Calculated properties

wurtzite aluminum antimonide (P6_3mc), -1.5% biaxial strain in the (0001) plane
functional: DFT-PBEsol
total energy per atom referenced to zero strain: 5.109 meV per atom
direction-averaged in-plane stress σip (positive for tension): -1.869 GPa

TaVO5 (P2_1/m)
functional: DFT-PBE
cell length a: 3.969 Å
b-axis lattice constant: 3.746 Å
unit-cell parameter c: 12.49 Å
calculated density: 5.576 g/cm3
average distance from each atom to its closest neighbor: 1.802 Å
lattice parameter β (conventional cell): 90.12 deg

ordered SnSe0.2Te0.8 (R-3m), +1% biaxial strain in the (0001) plane
functional: DFT-PBEsol
volume: 30.4 Å3/atom

wurtzite SiGe (P63mc), -0.75% uniaxial strain along [1-100]
functional: PET-MAD-S 1.6 (machine-learned potential)
volume: 21.3 Å3/atom

InGaSe2, sheet, -1.5% biaxial strain in its plane
functional: DFT-PBE
remark: doubtful
mh* (harmonic average over directions): 0.334 m_0

FePtNi6 (Fm-3m), -4.5% uniaxial strain along [111], other dimensions held
functional: EAM (force field)
total energy per atom referenced to zero strain: 27.31 meV per atom
σ_uniaxial (tensile > 0): -18.36 GPa

GaAlNP (Pmm2), -0.75% uniaxial strain along [100]
functional: DFT-PBEsol
longest center-to-vertex distance in the Al coordination polyhedron: 1.954 Å
mean transverse normal strain: 0.227 %

ScInN2 (R-3m)
functional: DFT-PBE
conduction-band effective mass: 0.72 m_0

fluorite-type Al2Cu (Fm-3m)
functional: DFT-PBE
volume: 16.4 Å3/atom
observed: Al2Cu (I4/mcm): volume = 14.96 Å³/atom (diffraction)

Y3ScO6 (R3)
functional: r2SCANh
remark: doubtful: the step to a band edge, which was taken from another method's bands, may not hold here
calculated band gap: 6.04 eV

ordered Hf0.25Ti0.75O2 (Immm), +0.75% biaxial strain in the (001) plane
functional: AM05
volume: 11.0 Å3/atom

RuCo3Si4 (R3), +2% biaxial strain in the (0001) plane
functional: DFT-PBEsol
density of states within about 0.2 eV of the Fermi energy: 0.638 states/eV per atom
spin polarisation in the vicinity of the Fermi level: -46.02 %
largest on-site spin moment: 0.265 Bohr magnetons